DFT results

According to LDA, a neutral vacancy on the Ta sublattice in Ta₂PdSe₆ (C2/m, no. 12) (simulation box of 27 atoms) has a density of states within about 0.4 eV of the Fermi energy of 0.277 states/eV per atom.

At the HSE06 level, Be substituting for Bi (6-fold site) in BiNbO4 (P-1) (1 in 4) (remark: doubtful: a hybrid seldom loses a moment, so this one has probably kept a false state from its start) shows a computed max. energy gap near E_F of 3.006 eV, a computed energy gap between occupied and unoccupied states of 0.000 eV, a total spin magnetic moment of the cell of 0.000 μ_B and a maximum site-projected spin moment of 0.000 μ_B. As measured, undoped BiNbO4 (P-1) has a band gap of 3.36 eV (powder, diffuse reflectance).

According to r²SCAN+D3(BJ), a neutral Al-on-As antisite defect (site 2 of 3) in InAl₅N₃As₃ (Cm, no. 8) (simulation box of 36 atoms) has a computed max. energy gap near E_F of 0.329 eV and a computed energy gap between occupied and unoccupied states of 0.000 eV.

According to PET-MAD-S 1.6 (machine-learned potential), Ag₈Cu (R3̄, no. 148) has an enthalpy of formation of 0.0 eV atom⁻¹.

At the DD-r²SCANH level, substitutional Cl on the Se site (site 1 of 9) in Hf₃Zr₂SSe₉ (P3m1, no. 156) (site fraction 1/36) (remark: doubtful) shows a total spin magnetic moment of the cell of 0.500 μ_B and a maximum site-projected spin moment of 0.082 μ_B.

At the PET-OMAD-S (machine-learned potential) level, Pb6SeS3Te2 (C2) shows an ω_max(Γ) of the simulation cell of 181.3 1/cm and an energy of mixing ΔE_mix (reference states: Pb₃S₂Te and Pb₃Se₂Te, both in space group Immm) of 0.879 meV/atom.

According to r²SCAN+SOC, a neutral W vacancy (site 2 of 2) in TaW4Ir5 (P4/mmm) (40-atom cell) has a density of states within about 0.4 eV of the Fermi energy of 0.582 states/eV per atom.

At the r²SCAN+D4 level, the (11-20) surface of CdZn2S2Se (R3m) (7.9 Å film) shows a γ_surf of 0.4 J m-2.